Q: What does HSE06 give for Ge_{Bi} in tetragonal scheelite BiVO₄ (1 in 4)?
A: The calculated widest gap near the Fermi level is 1.512 eV, the calculated gap between filled and empty levels is 1.512 eV, the net spin moment of the cell is 1 μB and the largest spin moment on one atom is 0.149 μB.

Q: What does HSE06@PBE give for trigonal CdHgBeTe₃(112̄0) surface (P3m1) (8.9 Å film)?
A: The calculated smallest direct gap is 1.870 eV.

Task: estimate the MS2 result for Sn substituting for Ga (site 2 of 3) in Ga3Al5As8 (P3m1) (1 in 9) (remark: doubtful).
Answer: net spin moment of the cell 0.344 μB and largest spin moment on one atom 0.045 μB

Task: estimate the r²SCAN+rVV10 result for a 2D sheet of rhombohedral BiSbTe₃ (R3m) (1 layer) (remark: doubtful: it includes the strain energy of another functional's geometry).
Answer: formation energy -0.13 eV per atom

Task: estimate the PBEsol result for the (11-20) surface of ScZnInO4 (R3m) (5.1 Å film).
Answer: electron affinity 3.69 eV

Q: What does HSE03 give for hexagonal SiC(112̄0) surface (P6̄m2) (7.7 Å film)?
A: The electron affinity is 4.26 eV.
In the lab, SiC (4H, P63mc) shows an electron affinity of 3.1 eV.

Task: estimate the r²SCAN+D3(BJ) result for monoclinic NbWS₂Se₂ (Cm).
Answer: density of states within about 0.2 eV of the Fermi level 0.439 states/eV per atom

Q: What does PBEsol give for monoclinic Ag₃O₄ (P2₁/c)?
A: The volume is 12.9 Å³ per atom.
When Ag3O4 (P21/c) is measured, the volume is 12.84 Å³/atom (diffraction).

Q: What does PBEsol give for a neutral Ag vacancy in Fe3Ag (Pm-3m) (32-atom cell)?
A: The density of states within about 0.4 eV of the Fermi level is 1.049 states/eV per atom, the spin polarisation near the Fermi level is -52.42 %, the net spin moment of the cell is 62.74 μB and the largest spin moment on one atom is 2.633 μB.

Q: What does r2SCAN give for orthorhombic W₃Ge₂Si₄(100) surface (Fmm2) (9.2 Å film) (remark: doubtful: it includes the strain energy of another functional's geometry)?
A: The surface energy is 2.18 J/m².

Task: estimate the PBE result for As substituting for Si (site 3 of 5) in W4GeSi7 (Amm2) (1 in 14).
Answer: density of states within about 0.4 eV of the Fermi level 0.193 states/eV per atom

Task: estimate the r2SCAN result for a sheet of Mo4Se5STe2 (remark: doubtful).
Answer: electron affinity 3.91 eV

Q: What does PBE give for tetragonal ZrSnC₂ (P4̄m2)?
A: The energy of mixing from ZrC and SnC in the F-43m structure is 100.9 meV/atom.

Task: estimate the PBEsol result for CsCl-type CsI(110) surface (Pm3̄m) (15.9 Å film).
Answer: ionization potential 4.96 eV
Experimentally, CsI (Pm-3m) has an ionisation energy of 6.4 eV (photoemission threshold).

Task: estimate the HSE06 result for trigonal NaAg₂Cu₃Cl₆ (P31m) (remark: doubtful: it includes the strain energy of another functional's geometry).
Answer: energy of mixing from AgCuCl2 and NaCuCl2 in the P3m1 structure -4.798 meV/atom

Q: What does PBEsol give for orthorhombic TiWGe₂Si₂(110) surface (F222) (6.2 Å film)?
A: The mean distance to the nearest neighbour is 2.498 Å, the distance between the film's outermost nuclei is 5.707 Å and the shortest distance between two atoms is 2.448 Å.